Computed values

Within DFT-PBEsol, SnGe₂ [P6/mmm, #191] is found to have a B_0 of 67 GPa. Within DFT (LDA), alpha-Sn is found to have a B_0 of 46 GPa. When it is measured, the bulk modulus is 42.5 GPa (semiconducting form). Within PET-OMat-S (machine-learned potential), Mg₂HgZnTe₄ [Cm, #8] is found to have a B_0 of 35 GPa. Within PET-MAD-S 1.6 (machine-learned potential), Ti₃V₂N₅ [Immm, #71] is found to have a B_0 of 277 GPa. Within MACE-MPA-0 (machine-learned potential), Ga₃AlN₃Sb [P3m1, #156] (remark: doubtful: it relaxed to a cell whose proportions differ from the given one's by over 8%) is found to have a B_0 of 96 GPa. defect chalcopyrite HgGa2S4 [I-4] was studied in PET-OMat-S (machine-learned potential), where its B_0 equals 37 GPa. As measured, HgGa2S4 (I-4) has a bulk modulus of 48.4 GPa (powder, high-pressure XRD in methanol-ethanol). Within Stillinger-Weber (force field), HgZn₂S₃ [P3m1, #156] is found to have a B_0 of 85 GPa. Within PET-OMAD-S (machine-learned potential), Hf₂ZrTiN₄ [Cmmm, #65] is found to have a B_0 of 246 GPa.